NaCl-type tin monosulfide, biaxial ε∥ = +1%, (001) plane by GGA-PBE => calculated energy gap 0.00 eV [measured: unstrained SnS (orthorhombic distorted rocksalt): band gap 1.1 eV]
Zn₂Cd₃Mg₃S₈ (C2/m), under 1.5 GPa by GGA-PBE => a-axis lattice constant 24.49 angstrom, lattice parameter b 3.722 angstrom, unit-cell parameter c 6.460 angstrom, calculated density 4.516 g/cm3, mean nearest-neighbor separation 2.599 angstrom, shortest Zn–neighbor distance in the first coordination shell 2.539 angstrom
cubic cesium tin bromide by GLLB-SC => hole effective mass (harmonic mean over directions) 0.106 m0
PbTiO₃ (lead titanate) (Pm3̄m), under 5 GPa by HSEsol => calculated energy gap 2.61 eV
HfO2 (P42/nmc) by HSE06@PBE => calculated energy gap 6.46 eV [measured: HfO2 (P21/c): band gap 5.9 eV]
CoFe₇ (Im3̄m) by r²SCAN (remark: doubtful: it includes the strain energy of another functional's geometry) => E_f -0.06 eV/atom
NbTiSi₄ (F222), biaxial ε∥ = -0.75%, (001) plane by GGA-PBEsol => maximum first-shell bond length around titanium 3.197 angstrom, out-of-plane strain ε⊥ for the (001) orientation 0.273 %
NaMgF3 (Pm-3m) by DFT-LDA => E_f -3.61 eV/atom [measured: NaMgF3 (Pnma): formation enthalpy -1702 kJ/mol, or -3.527 eV/atom (powder, 298 K, precipitation calorimetry)]
Be2Zn2STe3 (Cm), +1% biaxial strain in the (001) plane by MACE-MPA-0 (machine-learned potential) => atomic volume 23.9 Å3/atom
Nb₃Zr₃C₄ (P3m1) by optB88-vdW (remark: doubtful: it includes the strain energy of another functional's geometry) => E_f -0.61 eV/atom
GdAu (Pm3̄m) by GGA-PBEsol => average vF 5.092 10⁵ m/s, maximum local spin moment 6.971 Bohr magnetons
TiO (titanium monoxide) (Pm3̄m) by r2SCAN+rVV10 => mean density of states in a window of roughly ±0.2 eV centred on EF 0.819 states/eV per atom, Voigt–Reuss–Hill shear modulus 33.74 GPa, E_VRH 96.44 GPa, C11 274.0 GPa, C12 204.2 GPa, C44 33.00 GPa
TiZrHf₂O₈ (Cm), under 8 GPa by r²SCAN => effective mass of electrons 1.04 m0
Zn₃Mg₅O₈ (R3m), biaxial ε∥ = +0.5%, (0001) plane by GGA-PBE => out-of-plane strain ε⊥ for the (0001) orientation -0.201 %
Al₂ScYN₄ (R3̄m) by GGA-PBEsol => calculated density 4.813 g/cm3, mean nearest-neighbor separation 2.164 angstrom, a-axis lattice constant 3.103 angstrom, unit-cell parameter c 60.53 angstrom, mean bond length between the Al site and its 6 nearest neighbours 2.120 angstrom
GaInAsSb (Pm) by PET-OMat-S (machine-learned potential) => atomic volume 29.8 Å3/atom